{"formula": "Sc2AlN3", "sg": "No. 164", "case": "+1% biaxial strain in the (10-10) plane", "xc": "PBE0", "calculated band gap [eV]": 2.19}
{"formula": "rock-salt scandium nitride", "case": "+2.25% biaxial strain in the (001) plane", "expt.": "unstrained ScN (rock salt, Fm-3m): band gap = 1.2 eV (ARPES)", "xc": "r2SCAN", "calculated band gap [eV]": 0.27}
{"formula": "ordered Mg3Sb1.5As0.5", "sg": "No. 8", "xc": "HSE06@PBE", "calculated band gap [eV]": 0.70}
{"formula": "MgZnTe2", "sg": "R3m", "xc": "PBEsol", "calculated band gap [eV]": 1.30}
{"formula": "LiF", "sg": "Fm-3m", "case": "+1% biaxial strain in the (111) plane, other dimensions held", "expt.": "unstrained LiF (Fm-3m): band gap = 14.0 eV", "xc": "GW (G0W0@PBE)", "calculated band gap [eV]": 13.31}
{"formula": "GaAl2NP2", "sg": "No. 156", "xc": "PBE", "remark": "doubtful: the gap is so narrow that the bands may be crossed or inverted", "calculated band gap [eV]": 0.07}
{"formula": "Li3Sb", "sg": "Fm-3m", "expt.": "band gap = 1.25 eV (β)", "xc": "HSE06@PBE", "calculated band gap [eV]": 1.22}
{"formula": "LiBeAs", "sg": "P4/nmm", "xc": "PBE0@PBE", "calculated band gap [eV]": 2.28}
{"formula": "zinc-blende cadmium sulphide", "sg": "No. 216", "expt.": "band gap = 2.4 eV (sphalerite)", "xc": "AM05", "calculated band gap [eV]": 1.11}
{"formula": "c-boron phosphide", "case": "-4.5% biaxial strain in the (111) plane", "expt.": "unstrained BP (F-43m): band gap = 2.1 eV", "xc": "GW (G0W0@PBEsol)", "calculated band gap [eV]": 1.27}
{"formula": "zinc-blende ZnS", "case": "+3% uniaxial strain along [001], other dimensions held", "expt.": "unstrained ZnS (sphalerite, F-43m): band gap = 3.6 eV", "xc": "HSE06@PBE", "calculated band gap [eV]": 3.21}
{"formula": "TiSi2C3", "sg": "No. 119", "case": "-0.5% biaxial strain in the (001) plane", "xc": "PBE", "calculated band gap [eV]": 0.84}
{"formula": "boron nitride", "sg": "No. 187", "case": "started as P-6m2", "expt.": "optical gap = 6.04 eV (deep-UV cryogenic micro-photoluminescence of the exciton)", "xc": "HSE06", "calculated band gap [eV]": 5.70}
{"formula": "WC-type molybdenum monocarbide", "case": "at 20 GPa", "expt.": "MoC (NaCl type, Fm-3m) at ambient pressure: band gap = 0 eV (a metal, no gap)", "xc": "PBEsol", "calculated band gap [eV]": 0.00}
{"formula": "B2AsSb", "sg": "No. 115", "case": "-0.75% biaxial strain in the (001) plane", "xc": "LDA", "calculated band gap [eV]": 0.70}
{"formula": "Ga3AlP4", "sg": "P-43m", "xc": "GLLB-SC", "calculated band gap [eV]": 2.59}